Crystal & Symmetry & Case & Functional & Remark & Result & experimental value \\
\hline
Ba2SrCdS4 & P2/m & - & r2SCAN & - & average electronic part of the relative permittivity 5.156; directionally averaged long-wavelength refractive index 2.271 & - \\
monoclinic HfVS2Se2 & C2/m & - & rev-vdW-DF2 & doubtful: it includes the strain energy of another functional's geometry & ΔHf -1.15 eV per atom & - \\
Mn2Fe3 & C2/m & - & HSE06 & doubtful & volume 14.2 Å³ per atom & - \\
monoclinic Na2Ni3 & C2/m & - & HSE06 & - & calculated electronic band gap 0.00 eV & - \\
tetragonal YSc2Rh3 & P4/mmm & - & PBEsol & - & ħω_p (directional average) 4.413 eV; basal-plane Drude plasma energy ħω_p 4.556 eV; c-axis Drude plasma frequency 4.113 eV; direction-averaged resistivity scaling figure of merit (ρ0λ) 15.94 10⁻¹⁶ Ω m²; bulk resistivity × MFP, basal plane 15.19 10⁻¹⁶ Ω m²; ρλ along the c-axis 17.70 10⁻¹⁶ Ω m² & - \\
cubic Lu2Pb2O7 & Fd-3m & on the lattice of Lu2Sn2O7 & r2SCAN & - & lowest ω_opt(Γ) (< 0 if imaginary) 72.75 cm-1; average electronic part of the relative permittivity 4.984; directionally averaged long-wavelength refractive index 2.233; Δn (ne − no) 0.000 & - \\
tetragonal Co2AlRu3Cu2 & I4mm & - & r2SCAN & - & ρ 9.549 g/cm3; average nearest-neighbour interatomic distance 2.549 angstrom; length of lattice vector a 3.638 angstrom; c-axis length 15.12 angstrom; mean bond length at the Ru site for 12-fold coordination 2.602 angstrom; mean bond length at the Al site for 12-fold coordination 2.620 angstrom & - \\
tetragonal Ta4Nb3 & I4/mmm & - & PBEsol & - & lowest ω_opt(Γ) (< 0 if imaginary) 44.13 cm-1 & - \\
hexagonal Sr2NiCuSb2 & P-6m2 & +2.4% biaxial strain in the (0001) plane & PBEsol & - & lowest ω_opt(Γ) (< 0 if imaginary) 62.30 cm-1 & - \\
trigonal BaNiZnF6 & P312 & - & MACE-MPA-0 (machine-learned potential) & without LO-TO splitting & maximum zone-center phonon frequency (no LO-TO splitting) 420 cm-1 & - \\
tetragonal Pd5Al & P4/mmm & - & r2SCAN & - & ΔHf -0.40 eV per atom & - \\
Rb3TeO3F3 & R3 & - & r2SCAN+D4 & - & static dielectric constant 6.9 & - \\
hexagonal VW3CN3 & P-6m2 & - & PBEsol & - & volume 9.7 Å³ per atom & - \\
eta-manganese(II) nitride & I4/mmm & +1.5% biaxial strain in the (001) plane & HSE06 & - & N(E) within ~0.4 eV of EF 0.148 states/eV per atom; maximum zone-centre phonon frequency ω_max of the modelled cell 660.4 cm-1; maximum atom-resolved spin moment 3.955 Bohr magnetons; E(ε) − E(0) 4.881 meV/atom; mean in-plane stress σ∥ (positive = tensile) 4.371 GPa & unstrained Mn3N2 (I4/mmm): ordered moment = 3.4 μB (for Mn, 11 K, neutron powder diffraction) \\
rhombohedral gallium(III) nitride (GaN) & R3m & on the lattice of AlN & PBE0+SOC & - & calculated electronic band gap 4.42 eV & unstrained GaN (hexagonal, P63mc): band gap = 3.4 eV \\
triclinic In3GaS4Te2 & P1 & - & HSE06 & - & compression modulus 21 GPa & - \\
monoclinic Ba2N2F & C2/c & - & HSE06 & - & compression modulus 34 GPa & - \\
orthorhombic Al4AsBi3 & Pmm2 & - & PBEsol & - & compression modulus 48 GPa & - \\
Mg3PdZn2 & P4/mmm & - & HSE12+SOC & - & calculated electronic band gap 0.00 eV & - \\
monoclinic In3AlP2Sb2 & Cm & - & WC & - & volume 28.6 Å³ per atom & - \\
HP-bismuth(III) oxide & - & -1.6% biaxial strain in the (10-10) plane & PBEsol & - & E(ε) − E(0) 2.762 meV/atom; mean in-plane stress σ∥ (positive = tensile) -1.873 GPa & - \\
cubic ordered GaP0.75Sb0.25 & P-43m & - & PET-MAD-S 1.6 (machine-learned potential) & - & volume 22.2 Å³ per atom & - \\
cubic BaCaGe2O6 & Fm-3m & - & SCAN & - & average electron effective mass 0.13 m₀ & - \\
orthorhombic NbNi2 & Fmmm & - & SG4 & - & N(E) within ~0.4 eV of EF 0.619 states/eV per atom & - \\
L12 PtPd3 & - & - & PBEsol & - & volume 14.6 Å³ per atom & - \\
orthorhombic gallium(II) selenide (GaSe) & Pnnm & - & evGW0@PBEsol & - & calculated minimum direct band gap 2.486 eV & GaSe (P-6m2): smallest direct gap = 2.13 eV (10 K, quoted from Cingolani 1988) \\
tetragonal Sc2Al3 & P4/m & - & r2SCAN-L & - & ΔHf -0.45 eV per atom & - \\
monoclinic KTlTeSe4 & Cm & +2.4% biaxial strain in the (001) plane & r2SCAN & doubtful & average electronic part of the relative permittivity 9.153; directionally averaged long-wavelength refractive index 3.026 & - \\
fluorite thoria & - & - & HSE06+BSE & doubtful & Eb^exc of the direct-exciton ground state 0.529 eV; index of refraction n at a wavelength of 589 nm accounting for electron-hole attraction 2.184 & refractive index = 2.17 (at 589 nm) \\
tetragonal chromium monoxide (CrO) & P42/mmc & - & PBEsol+SOC & not the ground state & net spin moment 1.55 μ_B/atom & - \\
monoclinic InSb3STe3Se2 & Cm & - & HSE06+D3(BJ) & - & calculated electronic band gap 0.93 eV & - \\
rhombohedral Ni3Ag2AuIn6 & R-3 & - & PBEsol & - & N(E) within ~0.4 eV of EF 0.471 states/eV per atom; arithmetic mean of the Voigt and Reuss shear moduli 25.85 GPa; isotropic Young's modulus in the Voigt–Reuss–Hill (VRH) scheme 70.92 GPa; maximum zone-centre phonon frequency ω_max of the modelled cell 228.8 cm-1; energy relative to the composition-weighted average of NiAuIn2 and NiAgIn2 in their P-3m1 forms 0.817 meV/atom; ν_VRH 0.372 & - \\